Simulation summary

Ta2Nb2CN3 in Cm by DFT (PBEsol) -> cell volume per atom 13.0 Å^3/atom
Li4CTe6O in P-62m by DFT (PBE) -> cell volume per atom 23.6 Å^3/atom
FeRuCo3Ni3 in P-4m2, +2% [100] uniaxial strain by MACE-MPA-0 (machine-learned potential) -> cell volume per atom 11.6 Å^3/atom
Si (silicon) by DFT (r2SCAN) -> cell volume per atom 20.2 Å^3/atom [lab value: volume 20.02 Å³/atom (diffraction)]